DFT results

| Formula | Theory | Remark | λep | Transport EPC constant λtr | Allen-Dynes logarithmic average phonon frequency [meV] | experiment |
|---|---|---|---|---|---|---|
| Heusler LiIrGa2 | PBEsol | not checked against measurements | 0.804 | 0.800 | 9.12 | electron–phonon coupling constant 0.57 (polycrystal, by McMillan's formula, inverted McMillan formula from Tc and the Debye temperature) |